First-principles data

Within PET-OMat-S (machine-learned potential), rock-salt ZrN in Fm-3m is found to have a volume of 12.1 Å^3/atom. Experimentally, it has a volume of 11.99 Å³/atom (diffraction).
Within PBE+D3(BJ), monoclinic S$_{5}$Ta$_{2}$Te$_{3}$W$_{2}$ in Cm is found to have a volume of 20.4 Å^3/atom.
Within rigid-ion Morse (force field), orthorhombic perovskite barium metatitanate (under biaxial strain of -4.5% in the (010) plane) (remark: doubtful) is found to have a volume of 12.1 Å^3/atom. In the lab, unstrained BaTiO3 (Amm2) shows a volume of 12.87 Å³/atom (diffraction).
Within GGA-PBEsol, orthorhombic C$_{2}$Cd$_{2}$Re in Imm2 is found to have a volume of 18.2 Å^3/atom.
monoclinic CaFe$_{3}$O$_{12}$V$_{4}$ in C2/m was studied in PBE+U, where its volume equals 10.5 Å^3/atom.
CdHg4S5 in Imm2 was studied in r²SCAN, where its volume equals 26.0 Å^3/atom.
BaAlS2F in P4/mmm was studied in PET-MAD-S 1.6 (machine-learned potential), where its volume equals 19.0 Å^3/atom.
trigonal CHf$_{3}$N$_{2}$ in P$\bar{3}$m1 was studied in GGA-PBE, where its volume equals 12.1 Å^3/atom.
hexagonal CaCuP in P$\bar{6}$2m was studied in r²SCAN, where its volume equals 17.5 Å^3/atom.
cubic Ni$_{2}$RuSn in Fm$\bar{3}$m was studied in GGA-PBEsol, where its volume equals 13.3 Å^3/atom.
Within AM05, rhombohedral NiRuSi$_{4}$ in R$\bar{3}$m (pressurized to 12 GPa) is found to have a volume of 13.0 Å^3/atom.
Within r²SCAN, PbCdS2 in I4/mcm (at 4.5 GPa) is found to have a volume of 21.3 Å^3/atom.
Within DFT-LDA, rhombohedral As$_{3}$Ga$_{2}$PSb$_{2}$ in R3m is found to have a volume of 25.8 Å^3/atom.
Co3NiSi8 in Cmmm (at 4 GPa) was studied in GFN1-xTB (tight binding), where its volume equals 13.5 Å^3/atom.
β-stannous selenide was studied in DFT-LDA, where its volume equals 24.7 Å^3/atom. Measurements on SnSe (Fm-3m) find a volume of 27.27 Å³/atom (diffraction).
monoclinic CN$_{4}$Zr$_{5}$ in C2/m (under biaxial strain of +2% in the (001) plane) was studied in MACE-MPA-0 (machine-learned potential), where its volume equals 12.7 Å^3/atom.
Within RPBE, rutile niobium(IV) oxide is found to have a volume of 12.2 Å^3/atom. Experimentally, NbO2 (I41/a) has a volume of 11.59 Å³/atom (diffraction).
Within SevenNet-l3i5 (machine-learned potential), FeAuGa2 in P4/mmm is found to have a volume of 14.4 Å^3/atom.
Within EAM (force field), orthorhombic AlMoW in Imm2 (pressurized to 16 GPa) is found to have a volume of 15.7 Å^3/atom.
trigonal vanadium(IV) telluride in P$\bar{3}$m1 was studied in PET-OMat-S (machine-learned potential), where its volume equals 27.4 Å^3/atom. As measured, VTe2 (C2/m) has a volume of 24.47 Å³/atom (diffraction).
Within r2SCAN+D3(BJ)-ATM, tetragonal titanium orthosilicate in P$\bar{4}$2$_{1}$m is found to have a volume of 9.0 Å^3/atom.
tetragonal O$_{8}$Si$_{3}$Zr in P$\bar{4}$m2 was studied in GGA-PBE, where its volume equals 10.2 Å^3/atom.
Within GGA-PBE, orthorhombic Mn$_{2}$Pd$_{3}$Si$_{2}$ in Pbam is found to have a volume of 14.8 Å^3/atom.
Within PBE+D3(BJ), rhombohedral Sb$_{3}$ScSe$_{4}$Te$_{2}$ in R3m (under biaxial strain of -1% in the (0001) plane) is found to have a volume of 26.9 Å^3/atom.
Within PBE+D3(BJ), HfZrS3Se in P3m1 (+2% uniaxial strain along [0001]) is found to have a volume of 22.7 Å^3/atom.
monoclinic ordered Ge$_{0.5}$Si$_{0.5}$O$_{2}$ in C2/m was studied in rigid-ion Morse (force field), where its volume equals 8.9 Å^3/atom.
Within PET-OMAD-S (machine-learned potential), CsHSO4 in P21/c (-1.5% biaxial strain in the (100) plane) is found to have a volume of 16.1 Å^3/atom. As measured, unstrained CsHSO4 (P21/c) has a volume of 16.34 Å³/atom (diffraction).
orthorhombic Si$_{2}$Ta$_{2}$TiZr in Amm2 (pressurized to 6 GPa) was studied in PET-OMat-S (machine-learned potential), where its volume equals 16.4 Å^3/atom.
In2Ga5As2Sb5 in Cm was studied in PET-OMAD-S (machine-learned potential), where its volume equals 28.3 Å^3/atom.
Within PET-MAD-S 1.6 (machine-learned potential), cubic indium(II) sulfide in Fm$\bar{3}$m is found to have a volume of 22.4 Å^3/atom. Experiment gives InS (Pnnm) a volume of 23.29 Å³/atom (diffraction).
Within MEAM (force field), L12 Fe3Pt in Pm-3m (at 9 GPa) is found to have a volume of 12.1 Å^3/atom. Experiment gives Fe3Pt (Pm-3m) at ambient pressure a volume of 12.97 Å³/atom (diffraction).
Within GGA-PBEsol, pyrite-type OsS2 in Pa-3 is found to have a volume of 14.7 Å^3/atom. Measurements on it find a volume of 14.79 Å³/atom (diffraction).